| Formula | Space group | System | Method | Remark | Result | experimental value |
|---|---|---|---|---|---|---|
| Sn4As3(10-11) | R-3m | 3.5 Å thick | DFT (PBEsol) | - | WF 4.41 eV | - |
| wolfram (W) | Im-3m | substitutional Zn dopant, 1/32 substitution | DFT (r2SCAN) | - | density of electronic states g(E) within roughly 0.4 eV on either side of the Fermi level 0.398 states/eV per atom | - |
| HfWTi2O8 | Pm | Sc substitutional on Ti (site 1 of 2), 1/8 substitution | DFT (r2SCAN) | doubtful: it includes the strain energy of another functional's geometry | substitution energy -1.55 eV | - |
| CrCS | Pmn21 | (100) surface, 4.3 Å film | DFT (r2SCAN) | doubtful: the cell's symmetry or starting geometry may have kept it from a lower structure | EA 4.22 eV | - |
| ScTlS2 | P63/mmc | - | DFT (PBEsol) | - | E_f -1.42 eV atom⁻¹ | - |
| alpha-gallium sesquioxide(0001) | - | 9.1 Å thick | DFT (PBE) | - | EA 4.19 eV | Ga2O3 (C2/m): electron affinity 4 eV |
| TaW5(100) | P2/m | 8.2 Å thick | DFT (LDA) | - | WF 4.47 eV | - |
| ScCu3In2O6 | C2/m | (010) surface, 9.8 Å film | PBE+U | - | EA 3.61 eV | - |
| SrAl4(100) | I4/mmm | 11.0 Å thick | DFT (LDA) | - | density of electronic states g(E) within roughly 0.2 eV on either side of the Fermi level 0.408 states/eV per atom | - |
| palladium diselenide (PdSe2) | Pa-3 | - | PET-OMat-S (machine-learned potential) | - | cell volume per atom 20.7 Å^3/atom | PdSe2 (Pbca): volume 21.20 Å³/atom (diffraction) |
| Pd2SiGe | Pmc2_1 | - | MACE-MPA-0 (machine-learned potential) | - | bulk elastic modulus 123 GPa | - |
| hafnium zirconate (HfZrO4) | Pc | neutral native Hf interstitial, 24-atom supercell, elemental reference states | DFT (r2SCAN) | doubtful: it includes the strain energy of another functional's geometry | energy of formation 5.02 eV | - |
| anhydrous magnesium chloride (MgCl2) | Pmma | ultrathin sheet, 1 ML | rev-vdW-DF2 | - | VBM depth below vacuum 7.70 eV | - |
| cubic zirconium(III) nitride(001) | - | 11.4 Å thick | DFT (PBE) | - | density of electronic states g(E) within roughly 0.2 eV on either side of the Fermi level 0.342 states/eV per atom | - |
| InAl3As4 | P-43m | - | DFT (PBE) | - | lattice constant a 5.839 Å | - |
| WMoS4 | Cm | ultrathin sheet, 2 monolayers | DFT (LDA) | doubtful | VBM depth below vacuum 5.59 eV | - |
| K2TeO3 | P-3 | - | hybrid DFT (HSE06) | - | theoretical E_gap 4.77 eV | - |
| BiSb3Se4Te2 | - | Br substitutional on Se (site 4 of 4) in a sheet, 1/8 substitution | DFT (PBEsol) | - | lattice constant a 4.203 Å; unit cell dimension b 7.200 Å; thickness t measured between outermost atomic centres 7.219 Å; mean dopant-site bond length (CN = 3) 3.023 Å; areal strain based on area per atom 3.772 % | - |
| Si2CGe | P3m1 | Ga substituting for Si (next to 4 C), 25% Ga | GFN1-xTB (tight binding) | - | density of electronic states g(E) within roughly 0.4 eV on either side of the Fermi level 0.221 states/eV per atom | - |
| Pb5S4Se(11-20) | R-3m | 8.4 Å thick | DFT (r2SCAN) | - | VBM depth below vacuum 4.78 eV | - |
| AlBP2 | P-4m2 | neutral P-on-B antisite, 32-atom cell | DFT (PBEsol) | - | mean outward displacement of first-shell atoms from the defect site 0.315 Å; maximum atomic displacement in the host lattice 0.316 Å | - |
| Bi3SbSe3Te3 | - | ultrathin sheet | DFT (PBEsol) | - | E_f -0.22 eV atom⁻¹ | - |
| TaAsP | Cm | - | PET-MAD-S 1.6 (machine-learned potential) | - | Hill shear modulus 88.24 GPa; VRH-averaged elastic modulus E 217.6 GPa; highest phonon frequency at q = 0 for the cell used in the calculation 391.2 cm⁻¹ | - |
| Sb4S3Se3 | P21/m | - | MACE-MPA-0+D3(BJ) (machine-learned potential) | - | E_f -0.33 eV atom⁻¹ | - |